According to MACE-MPA-0+D3(BJ) (machine-learned potential), HfPtS2Se2 in P2/m has a Hill shear modulus of 21.19 GPa, a Hill-averaged Young's modulus of 53.95 GPa and a Poisson's ratio from the Hill-averaged bulk and shear moduli of 0.273.

According to rev-vdW-DF2, MoHfS3Te in P3m1 (+2% (0001) biaxial strain) has a relative change in the (0001) interplanar spacing of -0.941 %.

At the DFT-PBEsol level, RbSO2F (rubidium fluorosulfite) in P2_1/m (+1% (001) biaxial strain) shows a V/N of 19.4 Å3/atom. Experiment gives unstrained RbSO2F (P21/m) a volume of 19.16 Å³/atom (diffraction).

According to PET-OMAD-S+D3(BJ) (machine-learned potential), In3Al4P3As4 in R3m (remark: without LO-TO splitting) has a highest-frequency Γ mode without LO–TO splitting of 391 1/cm.

According to DFT-PBEsol, MnP-type nickel germanide (-2.4% biaxial strain in (100), no Poisson relaxation) has a near-Fermi-level density of states (DOS, window half-width ≈ 0.2 eV) of 0.279 states/eV per atom and a ⟨σ_∥⟩ (tension positive) of -9.188 GPa.

According to DFT-r2SCAN, Si2N2O in Cmc21 has a directionally averaged hole effective mass (harmonic mean) of 2.428 m_0.

At the PET-OMat-S (machine-learned potential) level, HgZnSSe in R3m (+1.5% biaxial strain in the (0001) plane) shows a V/N of 25.7 Å3/atom.

At the DFT (LDA) level, TlI-type tin monosulfide (-1.2% [001] uniaxial strain) shows a V/N of 22.6 Å3/atom. Experiment gives unstrained SnS (Pnma) a volume of 24.54 Å³/atom (diffraction).

According to DFT (LDA), CdMg3F8 in C2/m (remark: doubtful: it includes the strain energy of another functional's geometry) has an E_form of -3.37 eV atom⁻¹.

According to WC, GaAl3N4 in P3m1 (+0.8% uniaxial strain along [0001]) has a calculated E_g (direct) of 3.163 eV. Measurements on Al0.75Ga0.25N (alloy, wurtzite, P63mc) find a band gap of 5.25 eV (film, 300 K, deep-UV photoluminescence).

At the DFT-PBE level, rock-salt lithium chloride in Fm-3m (+4.5% (110) biaxial strain) (remark: doubtful) shows a directionally averaged hole effective mass (harmonic mean) of 1.147 m_0.

At the DFT (LDA) level, Cr2Se3 (chromium(III) selenide) in R-3 (+2.25% [0001] uniaxial strain) shows a max. atomic spin moment m_s of 2.436 Bohr magnetons and a near-Fermi-level density of states (DOS, window half-width ≈ 0.2 eV) of 0.188 states/eV per atom. In the lab, unstrained Cr2Se3 (R-3) shows an ordered moment of 2.6 μB (for Cr, 6.5 K, quoted from the magnetic structure study of Adachi et al.).

At the PET-OMat-S (machine-learned potential) level, titanium tungsten molybdenum silicide (TiW2MoSi8) in Cmmm shows a frequency of the lowest Γ-point optical mode (negative values denote imaginary frequencies) of 102.5 1/cm.

According to non-SCC DFTB+LJ (tight binding), hexagonal boron nitride (+2% [0001] uniaxial strain) has a calculated E_gap of 3.48 eV. Experimentally, unstrained BN (h-BN, P63/mmc) has a band gap of 5.9 eV (approximate).

According to DFT-PBEsol, Sb3Se4Br in C2/m has a Sb-site bond distance averaged over the first neighbor shell of 2.992 Å.

At the DFT-PBE level, the Co-Cu compound CoCu in Pmmn (keeping the PtCu lattice) (remark: doubtful) shows a Fermi velocity averaged over the Fermi surface of 2.746 10⁵ m/s.

According to DFT-PBE, the Pd-Au-Pb compound PdAuPb4 in I422 (-2.4% (001) biaxial strain) has a near-Fermi-level density of states (DOS, window half-width ≈ 0.2 eV) of 0.438 states/eV per atom and a ⟨σ_∥⟩ (tension positive) of -1.623 GPa.

At the MACE-MPA-0 (machine-learned potential) level, zirconium tantalum nitride (ZrTaN2) in P4/mmm shows an E_form of -1.31 eV atom⁻¹.

According to DFT-r2SCAN, Nb3W3Al2 in R32 has a near-Fermi-level density of states (DOS, window half-width ≈ 0.2 eV) of 0.893 states/eV per atom.

According to LDA+U, Cs2TiF6 (cesium hexafluorotitanate) in P-3m1 (keeping the Tl2TiF6 lattice) has a calculated E_g (direct) of 5.206 eV.

According to DFT-PBEsol, titanium niobium germanide (TiNbGe4) in F222 has a near-Fermi-level density of states (DOS, window half-width ≈ 0.2 eV) of 0.357 states/eV per atom.

At the DFT-PBE level, tungsten ruthenium iridium oxide (WRuIr2O8) in Pmmm (-4.5% (001) biaxial strain) shows a V/N of 10.4 Å3/atom.

At the DFT-r2SCAN level, tungsten molybdenum sulfide (WMo3S8) in P-6m2 (under uniaxial strain of +1.5% in the [11-20] direction, other dimensions fixed) shows a calculated E_g (direct) of 1.587 eV.

At the PET-OMat-S (machine-learned potential) level, gray As in R-3m shows a bulk modulus B_0 of 47 GPa. In the lab, it shows a bulk modulus of 63.1 GPa (298 K).